DFT results

DFT (LDA) run on CaLi₅ in P6/mmm finished: stiffness matrix element C33 = 27.11 GPa, stiffness matrix element C44 = 8.98 GPa
DFT (PBEsol) run on Ge₂Ta₂O₇ in Fd3̄m, lattice parameters set to Sn₂Ta₂O₇ values finished: calculated lowest direct band-gap energy E_dir = 2.313 eV
DFT (PBE) run on Tl₂SbBi in P4/mmm finished: electronic DOS in a window of about ±0.2 eV centered on the Fermi energy = 0.467 states/eV per atom
rev-vdW-DF2 run on ordered SnS₀.₂₅Se₀.₇₅ in Pmm2 finished: calculated bandgap = 0.0 eV; vs measured: SnS0.25Se0.75 (alloy, Pnma): band gap = 0.94 eV (300 K)
DFT (r2SCAN) run on Hf₄PtCd in C2/m finished: electronic DOS in a window of about ±0.2 eV centered on the Fermi energy = 0.551 states/eV per atom
WC run on CdZn3O4 in Cm finished: calculated bandgap = 0.3 eV; vs measured: CdZn3O4 (alloy, P63mc): band gap = 2.46 eV (film, near-band-edge luminescence)
DFT (LDA) run on BiSbS₃, 2D slab, under an in-plane biaxial strain of +1.6% (remark: doubtful) finished: IP = 6.1 eV
DFT (PBE) run on RhCo in P6̄m2, under biaxial strain of +1% in the (0001) plane finished: electronic DOS in a window of about ±0.2 eV centered on the Fermi energy = 1.041 states/eV per atom, average vF = 3.694 10⁵ m/s, near-EF spin polarization = -29.80 %, largest on-site spin moment = 2.040 μB, energy relative to the unstrained structure = 2.955 meV per atom, mean biaxial stress (tension positive) = 4.094 GPa